Calculations on Ti$_2$CoAl intermetallic (space group P4/mmm, no. 123) with PET-OMat-S (machine-learned potential) yield an enthalpy of formation of -0.35 eV/atom. Calculations on cubic CaTiO3 (space group Pm-3m) with GGA-PBEsol yield an isotropic shear modulus μ (Hill approximation) of 110.8 GPa, a VRH-averaged elastic modulus E of 278.0 GPa, a single-crystal elastic constant C11 of 365.8 GPa, a single-crystal elastic constant C12 of 100.4 GPa and a single-crystal elastic constant C44 of 98.21 GPa. Experiment gives CaTiO3 (perovskite, Pnma) a shear modulus of 104 GPa. Calculations on AgSbO$_3$ (space group R-3, no. 148) (fixed KSbO$_3$ cell) with HSE06 yield a calculated E$_{gap}$ of 1.86 eV. As measured, unstrained AgSbO3 (ilmenite, R-3) has a band gap of 2.5 eV (ceramic, 300 K, spectroscopic ellipsometry). With r²SCAN, we obtain for lead magnesium sulfide (PbMgS$_2$) (space group I4/mcm, no. 140) an atomic volume of 21.9 Å³ per atom. Calculations on Mg$_3$S$_2$Se (space group I-4m2, no. 119) with r²SCAN+D3(BJ) (remark: doubtful: it includes the strain energy of another functional's geometry) yield an enthalpy of formation of -1.63 eV/atom. With PET-MAD-S 1.6 (machine-learned potential), we obtain for titanium platinum silicide (Ti$_3$PtSi$_4$) (space group P2$_1$/m, no. 11) an enthalpy of formation of -0.63 eV/atom. With r²SCAN, we obtain for indium oxide (In$_2$O$_3$) (space group P3$_1$21, no. 152) (under biaxial strain of +0.5% in the (11-20) plane) a unit-cell edge length a of 5.379 angstrom, a c of 7.427 angstrom, a calculated density of 7.468 g/cm3, an average distance from each atom to its closest neighbor of 2.136 angstrom, a distance from oxygen to the closest atom in its first coordination shell of 2.120 angstrom and a distance from O to its farthest first-shell neighbor of 2.262 angstrom. Measurements on unstrained In2O3 (D5_3, Ia-3) find a density of 7.179 g/cm³. With GGA-PBE, we obtain for iron aluminum oxide (Fe$_3$AlO$_6$) (space group R3, no. 146) (+1.6% uniaxial strain parallel to [0001]) (remark: doubtful) an electron effective mass of 3.68 m_0. Calculations on strontium titanium nitride (SrTiN$_2$) (space group P4/nmm, no. 129) (at a pressure of 10 GPa) with MACE-MPA-0+D3(BJ) (machine-learned potential) yield an atomic volume of 13.4 Å³ per atom. With GGA-PBEsol, we obtain for Li2CdSiTe4 (space group I-4) (+6.75% shear strain between [100] and [001]) an orientationally averaged effective hole mass (harmonic average) of 0.399 m_0. With GLLB-SC, we obtain for potassium lithium bismuth oxide (KLi$_6$BiO$_6$) (space group R-3m, no. 166) (+1.5% uniaxial strain parallel to [1-100]) (remark: doubtful) an orientationally averaged effective hole mass (harmonic average) of 1.846 m_0. Calculations on TaPbSe2 (space group P-6m2) (at 3 GPa) with revPBE yield an atomic volume of 24.3 Å³ per atom. Measurements on TaPbSe2 (P-6m2) at ambient pressure find a volume of 23.96 Å³/atom (diffraction).